Computed values

## In3Ni2Zr (space group P6/mmm, hexagonal)
HSE06 hybrid DFT results
calculated E_gap: 0.00 eV

## Pd2La2O3N (space group Fmmm, orthorhombic), in the La2Ni2O3N lattice
r2SCAN meta-GGA results
mean nearest-neighbour distance: 2.108 Å
average Pd-site bond length (4 nearest neighbors): 1.955 Å

## AgRbBi2S4 (space group C2)
PET-OMAD-S (machine-learned potential) results
formation energy: -0.43 eV atom⁻¹

## Mo2Si (space group I4/mcm, tetragonal)
r2SCAN meta-GGA results
mass per unit volume: 8.440 g/cm^3
mean nearest-neighbour distance: 2.521 Å
unit-cell edge length a: 5.933 Å
unit-cell parameter c: 4.918 Å
average Mo-site bond length (15 nearest neighbors): 2.912 Å

## Mg2SrH6 (space group P-31m, trigonal), biaxial ε∥ = -1.5%, (11-20) plane
optPBE-vdW results
remark: without LO-TO splitting
highest-frequency Γ mode without LO–TO splitting: 1356 cm^-1

## GaAlIn2O6 (space group Cm, monoclinic)
HSE06+D3(BJ) results
atomic volume: 12.0 A^3/atom

## MoInO4F (space group C2/m, monoclinic)
r2SCAN meta-GGA results
ε(0): 6.0

## Pt3ZrSi2 (space group P6/mmm, hexagonal)
r2SCAN meta-GGA results
formation energy: -0.64 eV atom⁻¹

## CuNiZrSi2 (space group I-4m2, tetragonal)
r²SCAN+rVV10 results
atomic volume: 13.8 A^3/atom

## Nb8Cu (space group I4/mmm)
HSE06 hybrid DFT results
formation energy: 0.05 eV atom⁻¹

## PdAu3 (space group Pmm2, orthorhombic)
GGA-PBEsol results
atomic volume: 16.4 A^3/atom

## SnTi2Mg (space group P4/mmm, tetragonal)
r2SCAN meta-GGA results
formation energy: -0.20 eV atom⁻¹

## GaMn2Ti (space group Fm-3m, cubic), biaxial ε∥ = +2.4%, (001) plane
r²SCAN+rVV10 results
remark: doubtful
calculated E_gap: 0.00 eV

## In3AlAg4Sc4 (space group Imm2, orthorhombic)
DFT-LDA results
remark: doubtful: it includes the strain energy of another functional's geometry
formation energy: -0.41 eV atom⁻¹

## SnZn2S2Se (space group P3m1, trigonal)
DFT-LDA results
lowest zone-center optical phonon frequency (negative if imaginary): 10.35 cm^-1

## Y2CN2O2 (space group P63/mmc, hexagonal), +1.5% [0001] uniaxial strain
GGA-PBEsol results
ε(0): 11.8

## Zn2Hg2SeS3 (space group C2, monoclinic)
GGA-PBEsol results
atomic volume: 22.8 A^3/atom

## IrLaGe (space group P-6m2, hexagonal)
vdW-DF-cx results
average DOS within approximately ±0.2 eV of the Fermi level: 0.983 states/eV per atom
average Fermi velocity: 3.311 10⁵ m/s

## 2H-GaCuO2
PET-OMAD-S (machine-learned potential) results
atomic volume: 10.9 A^3/atom
experimental value: GaCuO2 (R-3m): volume = 11.32 Å³/atom (diffraction)

## Y2MgTe4 (space group R-3m, rhombohedral)
BEEF-vdW results
me*: 0.46 m₀

## SnMnRb2S4 (space group I-42m, tetragonal)
r²SCANh results
net spin moment: 0.00 μ_B/atom

## α-SnO (space group P4/nmm, tetragonal)
r²SCAN+D3(BJ) results
lowest zone-center optical phonon frequency (negative if imaginary): 116.3 cm^-1

## full-Heusler GaMnCo2, +4.5% strain along [111], no Poisson relaxation
r2SCAN meta-GGA results
lowest zone-center optical phonon frequency (negative if imaginary): 177.6 cm^-1

## ordered SrS0.75Se0.25 (space group P4/mmm, tetragonal), under 0.5 GPa pressure
r²SCAN+D4 results
remark: without LO-TO splitting
highest-frequency Γ mode without LO–TO splitting: 249 cm^-1

## Bi8Te3S9 (space group Pm)
PET-OMAD-S+D3(BJ) (machine-learned potential) results
formation energy: -0.43 eV atom⁻¹

## ScLiC (space group F-43m, cubic), +2% [111] uniaxial strain
r2SCAN meta-GGA results
unit-cell edge length a: 5.332 Å
mass per unit volume: 2.801 g/cm^3
mean nearest-neighbour distance: 2.294 Å
distance from lithium to the closest atom in its first coordination shell: 2.291 Å
maximum first-shell bond length around lithium: 2.361 Å
average strain perpendicular to the loading direction: -0.608 %

## Ga3InP2Sb2 (space group P3m1, trigonal)
WC results
remark: doubtful: it includes the strain energy of another functional's geometry
formation energy: -0.16 eV atom⁻¹

## AsVO4 (space group I41/amd, tetragonal)
HSE06 hybrid DFT results
calculated E_gap: 2.44 eV

## Ti2Nb2Ru (space group R-3m)
WC results
average DOS within approximately ±0.4 eV of the Fermi level: 1.098 states/eV per atom

## WTiS2Se2 (space group P-3m1, trigonal), under 6 GPa pressure
rev-vdW-DF2 results
remark: without LO-TO splitting
highest-frequency Γ mode without LO–TO splitting: 382 cm^-1

## SnNiCu (space group P42/mmc, tetragonal)
AM05 results
average DOS within approximately ±0.2 eV of the Fermi level: 0.430 states/eV per atom

## NiCu2Sr2O2Se2 (space group I4/mmm, tetragonal)
GGA-PBEsol results
average DOS within approximately ±0.2 eV of the Fermi level: 0.501 states/eV per atom
spin polarisation in the vicinity of the Fermi level: -27.16 %
maximum local spin moment: 0.166 μ_B
experimental value: ordered moment = 1.31 μB (for Ni, 5 K, powder neutron diffraction)